Task: estimate the PET-MAD-S 1.6 (machine-learned potential) result for V$_{3}$Au$_{2}$ (I4/mmm).
Answer: heat of formation -0.08 eV atom⁻¹

Q: What does PBEsol give for W$_{5}$As$_{4}$ (I4/m)?
A: The heat of formation is -0.07 eV atom⁻¹.

Q: What does r²SCAN give for NbVInC (P$\bar{3}$m1)?
A: The heat of formation is -0.49 eV atom⁻¹.

Q: What does LDA give for CZTS (Cu$_{2}$ZnSnS$_{4}$) (Pmc2$_{1}$) (remark: doubtful: it includes the strain energy of another functional's geometry)?
A: The heat of formation is -0.52 eV atom⁻¹.
Measurements on Cu2ZnSnS4 (I-4) find a formation enthalpy of -468 kJ/mol (at 298 K, by reaction calorimetry from simple sulphides).